According to r2SCAN, tetragonal CoPt4 [I4/mmm] has a size of the spin moment per cobalt atom with spin-orbit interaction included of 2.24 μB and a net spin moment μ_S from a spin-orbit calculation of 3.08 μB per formula unit.

According to r²SCAN+rVV10, YSc2Sb [Cmcm] has a second-order elastic constant C11 of 110 GPa, a second-order elastic constant C12 of 41.8 GPa, a second-order elastic constant C13 of 56.4 GPa, a second-order elastic constant C22 of 149 GPa, a second-order elastic constant C23 of 42.2 GPa and a second-order elastic constant C33 of 102 GPa.

At the r²SCAN+U level, monoclinic manganese(II) carbonate (MnCO3) [P2/c] shows a principal EFG component V_zz at the Mn site of 2.38 ×10²¹ V/m², a manganese electric field gradient (EFG) asymmetry parameter of 0.86, a Mn NQCC (absolute value) of 19.0 MHz, a highest zero-field quadrupole resonance frequency of the Mn nuclei of 5.15 MHz, a principal EFG component V_zz at the C site of 2.93 ×10²¹ V/m² and a carbon electric field gradient (EFG) asymmetry parameter of 0.03.

According to r2SCAN, orthorhombic YAu3In [Pmmn] has a plasma energy ħω_p of 4.72 eV, an rms electron group velocity at E_F of 6.97 ×10⁵ m/s, a λ × ρ_0 of 16.5 ×10⁻¹⁶ Ω m², a minimum unscreened plasma frequency of 4.45 eV, a ħω_p (max) of 5.07 eV and a ρ × λ (best axis) of 14.0 ×10⁻¹⁶ Ω m².

At the r2SCAN level, Ti4CoGe [P4/mcc] (remark: With all its spins parallel, the crystal lies 9.6 meV per spin above this order in r2SCAN, which is far less than in the model. So its spins don't follow the model, and none of these values can be relied on) shows an average titanium spin moment with its induced spin polarisation included of 0.63 μB.

Experimentally, Ba(OH)2 (P21/c) has a volume of 12.44 Å³/atom (200 K, diffraction). According to r2SCAN, monoclinic barium hydroxide (Ba(OH)2) [P2_1/c] has a volume per atom of 12.4 A^3/atom.

According to r2SCAN, tetragonal BaAgIn2Sn [I4mm] has a Re ε_r at 633 nm wavelength of -5.0 and an imaginary part of the dielectric constant at a wavelength of 633 nm of 27.

At the r²SCAN+rVV10 shifted to the HSE06 gap level, C12H8N2O4Se [C2/c] shows a refractive index extrapolated to infinite wavelength of 2.03, an electronic contribution to the dielectric constant of 4.13, an optical constant n at 589 nm of 2.32, a long-wavelength birefringence of 0.632, an optical birefringence at 589 nm of 1.058 and a direct optical absorption onset E_onset at 1 μm⁻¹ of 2.43 eV.

According to r²SCAN+U, monoclinic NaCuGaF6 [C2/c] has a Cu magnetic moment of 0.82 μB.

According to r2SCAN, tetragonal LaZr2Rh2 [I4/mmm] has a Zr NQCC (absolute value) of 40.5 MHz, a highest zero-field quadrupole resonance frequency of the Zr nuclei of 12.2 MHz, a principal EFG component V_zz at the Rh site of -8.65 ×10²¹ V/m² and a rhodium electric field gradient (EFG) asymmetry parameter of 0.00.

At the r2SCAN level, tetragonal Ca2PdPt3Sb4 [P-4m2] shows a number of 4d electrons per palladium atom in filled states of 9.4, an occupied Pd 4d band center relative to the Fermi level of -3.19 eV, a number of 5d electrons per platinum atom in filled states of 9.2, an occupied Pt 5d band center relative to the Fermi level of -3.70 eV, a number of 5s electrons per antimony atom in filled states of 1.7 and an occupied Sb 5s band center relative to the Fermi level of -9.90 eV.

At the r2SCAN level, tetragonal BaPt4Si4 [I4/m] shows a D(E_F) of 0.22 per eV per atom.

At the r2SCAN level, Ca2Ni4CuGe3 [P-4m2] shows an ε_2^inter(3 eV) of 7.4 and an ε_2^inter(5 eV) of 5.9.

According to r2SCAN, hexagonal ScPt2Zn3 [P6/mmm] has a compression modulus of 146 GPa.

At the r2SCAN level, NaB12CP [Ima2] shows an E_form of -0.28 eV/atom.

At the r²SCAN+rVV10 level, orthorhombic InAlP2Se8 [P222] shows a rate of change of the band gap with pressure of 32.1 meV/GPa, a theoretical change in band gap per unit volumetric strain of -0.34 eV, a theoretical logarithmic volume derivative of the minimum direct bandgap of 0.40 eV and a modulus of hydrostatic compression of 10.7 GPa.

At the r2SCAN level, orthorhombic Fe2Pd3Cu3 [Immm] shows a logarithmic derivative of the magnetic moment with respect to volume of 0.34 and a modulus of hydrostatic compression of 170 GPa.

At the r2SCAN level, trigonal Pd3Pt4Au2 [P3m1] shows a N_4d(E_F) of Pd in states/(eV·Pd atom) of 1.31, a N_5d(E_F) of Pt in states/(eV·Pt atom) of 1.35 and a N_5d(E_F) of Au in states/(eV·Au atom) of 0.17.

According to r²SCAN+rVV10, triclinic C26H24CoN2O12 [P-1] has a Co NQCC (absolute value) of 119 MHz and a highest zero-field quadrupole resonance frequency of the Co nuclei of 23.3 MHz.

At the r2SCAN level, orthorhombic MnPd2 [Pnma] shows a principal EFG component V_zz at the Mn site of -1.28 ×10²¹ V/m², a manganese electric field gradient (EFG) asymmetry parameter of 0.82, a Mn NQCC (absolute value) of 10.2 MHz and a highest zero-field quadrupole resonance frequency of the Mn nuclei of 2.77 MHz.

According to r2SCAN, trigonal ScTiBe2Si2 [P-3m1] has a Ti NQCC (absolute value) of 10.6 MHz, a highest zero-field quadrupole resonance frequency of the Ti nuclei of 2.27 MHz, a principal EFG component V_zz at the Be site of 0.13 ×10²¹ V/m², a beryllium electric field gradient (EFG) asymmetry parameter of 0.00, a Be NQCC (absolute value) of 0.162 MHz and a highest zero-field quadrupole resonance frequency of the Be nuclei of 0.081 MHz.

According to r²SCAN+U+rVV10, KMnICl2 [P21/m] has a minimum manganese–chlorine bond distance d_min of 2.33 angstrom, a minimum manganese–iodine bond distance d_min of 2.72 angstrom and a minimum potassium–chlorine bond distance d_min of 3.10 angstrom.

According to r2SCAN, orthorhombic BaAg3F6 [Cmmm] has an E_form of -2.07 eV/atom.

According to r²SCAN+rVV10, trigonal HgInSeCl [P3m1] has a principal EFG component V_zz at the Cl site of 19.5 ×10²¹ V/m², a chlorine electric field gradient (EFG) asymmetry parameter of 0.00, a Cl NQCC (absolute value) of 38.4 MHz and a highest zero-field quadrupole resonance frequency of the Cl nuclei of 19.2 MHz.

According to r2SCAN, tetragonal Ta5Mo4Fe [P4/mmm] has a D(E_F) of 0.54 per eV per atom.

According to r2SCAN, orthorhombic LaZn2Ga5 [Immm] has a Re ε_r at 633 nm wavelength of -20 and an imaginary part of the dielectric constant at a wavelength of 633 nm of 32.

According to r²SCAN+U, triclinic Fe2CrTi3(PO4)6 [P1] has a volume per atom of 12.2 A^3/atom.

According to r2SCAN, hexagonal Cu6AuGe2 [P-62m] has a colour parameter L* of 84, an a* (CIELAB colour) of 1, a CIELAB b* (+ yellow, − blue) of 2 and a chroma C* of 2.

At the r2SCAN level, rhombohedral Sr2MgAg16 [R3m] shows a ρλ figure of merit along the worst transport axis of 16.7 ×10⁻¹⁶ Ω m².

At the r2SCAN level, tetragonal TaMnIrZn [I-4m2] shows a plasma energy ħω_p of 0.61 eV, an rms electron group velocity at E_F of 1.81 ×10⁵ m/s, a λ × ρ_0 of 253 ×10⁻¹⁶ Ω m², a minimum unscreened plasma frequency of 0.51 eV, a ħω_p (max) of 0.65 eV and a ρ × λ (best axis) of 227 ×10⁻¹⁶ Ω m².

According to r2SCAN, tetragonal Sc4TaRh5 [P4/mmm] has a plasma energy ħω_p of 3.77 eV, an rms electron group velocity at E_F of 4.19 ×10⁵ m/s, a λ × ρ_0 of 15.7 ×10⁻¹⁶ Ω m², a minimum unscreened plasma frequency of 3.19 eV, a ħω_p (max) of 4.73 eV and a ρ × λ (best axis) of 11.0 ×10⁻¹⁶ Ω m².

According to HSE06, RaFe2Se3 [Pm] has a theoretical energy band gap of 2.01 eV.